We ran r²SCAN on Hf3IrPdIn3 (P-6) (+1% equibiaxial strain in (11-20)) and found that its average volume per atom is 20.1 Å³ per atom.

We ran HSE06+D3 on Al2GaS3 (C2/m) and found that its average volume per atom is 22.5 Å³ per atom.

We ran GGA-PBEsol on Hf7Ga2O6 (C2/m) and found that its average volume per atom is 13.9 Å³ per atom.

We ran r²SCAN on CoPtFe5 (R3m) and found that its average volume per atom is 12.6 Å³ per atom.

When Co7Ni3 (C2/m) is calculated with N12, the average volume per atom is 10.4 Å³ per atom.

We ran GGA-PBEsol on ordered Zr0.5Ti0.5Si (Pmm2) (under an applied pressure of 3 GPa) and found that its average volume per atom is 15.5 Å³ per atom.

When UFeS3 (Cmcm) is calculated with r²SCAN (remark: doubtful: the cell isn't fully relaxed), the average volume per atom is 19.1 Å³ per atom.

We ran PET-OMat-S (machine-learned potential) on PtPdGe2 (Pmn2_1) (+1.5% equibiaxial strain in (001)) and found that its average volume per atom is 17.0 Å³ per atom.

We ran r²SCAN on CoMo2Ni3GeSi5 (P4mm) and found that its average volume per atom is 12.6 Å³ per atom.

When Ti4Co3IrSb4 (P-43m) is calculated with r²SCAN, the average volume per atom is 17.4 Å³ per atom.

We ran GGA-PBEsol on ordered NiGe0.5Si0.5 (P4/nmm) (-1.5% equibiaxial strain in (001)) and found that its average volume per atom is 11.8 Å³ per atom.

We ran r²SCAN on Sn2Cd2S3Te (P4mm) and found that its average volume per atom is 25.4 Å³ per atom.

When Mo2P (I4/mcm) is calculated with rev-vdW-DF2, the average volume per atom is 14.1 Å³ per atom.

In the lab, HgO (Imm2) shows a volume of 16.13 Å³/atom (diffraction). We ran GGA-PBEsol on HgO (Pm-3m) and found that its average volume per atom is 13.1 Å³ per atom.

When La3O (R-3c) is calculated with MACE-MPA-0 (machine-learned potential), the average volume per atom is 26.6 Å³ per atom.

We ran r²SCAN on HfZrMn4 (F-43m) (spins up-up-down-down) (remark: doubtful) and found that its average volume per atom is 16.0 Å³ per atom.

When Y2SO6 (I-42m) is calculated with MACE-MPA-0 (machine-learned potential), the average volume per atom is 13.0 Å³ per atom.

When SnPb4CGe4 (I-4m2) is calculated with r²SCAN, the average volume per atom is 28.5 Å³ per atom.

When CaTiSiGeO7 (P1) is calculated with MACE-MPA-0+D3(BJ) (machine-learned potential), the average volume per atom is 12.1 Å³ per atom.

Measurements on unstrained SiO2 (P3221) find a volume of 12.55 Å³/atom (diffraction). We ran HSE on SiO2 (P6_322) (-0.8% uniaxial strain parallel to [0001]) and found that its average volume per atom is 16.0 Å³ per atom.

When Ag2HgSiS3Se (Cm) is calculated with GGA-PBEsol, the average volume per atom is 22.4 Å³ per atom.

When Mo3Rh4Ni (Cmm2) is calculated with r2SCAN+rVV10, the average volume per atom is 14.0 Å³ per atom.

When SeS2 (R-3m) is calculated with r2SCAN+D3(BJ), the average volume per atom is 21.3 Å³ per atom.

In the lab, PbTe (Fm-3m) shows a volume of 33.73 Å³/atom (diffraction). When PbTe (P6_3/mmc) is calculated with LDA, the average volume per atom is 39.9 Å³ per atom.

We ran SOGGA on BaSr2Ag3O6 (C2/m) and found that its average volume per atom is 15.0 Å³ per atom.

We ran PBEsol+D3 on O (P4_2/mnm) (under an applied pressure of 1.5 GPa) and found that its average volume per atom is 15.1 Å³ per atom.

When V2Mn (I4/mmm) is calculated with MACE-MPA-0 (machine-learned potential), the average volume per atom is 12.4 Å³ per atom.

When CdHg3STe3 (Amm2) is calculated with optPBE-vdW, the average volume per atom is 34.5 Å³ per atom.

We ran HSE on NpRh2Ge2 (I4/mmm) and found that its average volume per atom is 17.9 Å³ per atom.

We ran rigid-ion Morse (force field) on ordered Sn0.25Ge0.75O2 (C2/m) (+2% uniaxial strain parallel to [100]) and found that its average volume per atom is 10.1 Å³ per atom.

In experiments on unstrained Al2SiO5 (P-1), the volume is 9.14 Å³/atom (diffraction). We ran PET-MAD-S 1.6 (machine-learned potential) on kyanite (Al2SiO5) (P-1) (-1% equibiaxial strain in (001)) and found that its average volume per atom is 9.1 Å³ per atom.

When In3AsSb2 (P-3m1) (P3m1 chemical order, 17% hetero-pairs) is calculated with MACE-MPA-0 (machine-learned potential) (remark: doubtful: a label or description may not fit the structure that was computed), the average volume per atom is 26.9 Å³ per atom.